Within r2SCAN+rVV10, the Y-Ni compound YNi5 in P6/mmm is found to have a heat of formation of -0.3 eV atom⁻¹. As measured, YNi5 (P6/mmm) has a formation enthalpy of -204.6 kJ/mol, or -0.3534 eV/atom (298 K, experimental value quoted from Pasturel et al.).